First-principles data

ZnPtNi4Mn4 (space group R-3m) by r2SCAN meta-GGA => atomic volume 12.8 Å3/atom
TlDy2SCl5 (space group C2/c) by DFT (PBE) => atomic volume 27.8 Å3/atom
BaLi2Te2 (space group I4/mmm) by HSEsol => atomic volume 27.5 Å3/atom
GaMnMg (space group Imma) by r2SCAN meta-GGA => atomic volume 16.8 Å3/atom
Pt2NiK2Se4 (space group Fmmm) by r²SCAN+rVV10 => atomic volume 24.8 Å3/atom
PtLiCs (space group P4/nmm) by r2SCAN meta-GGA => atomic volume 26.9 Å3/atom
Tl2Pt3 (space group P63/mmc) by r²SCAN+rVV10 => atomic volume 19.3 Å3/atom; vs observed: volume = 19.11 Å³/atom (diffraction)
La2TeBr2 (space group R-3m) by r²SCAN+rVV10 => atomic volume 34.2 Å3/atom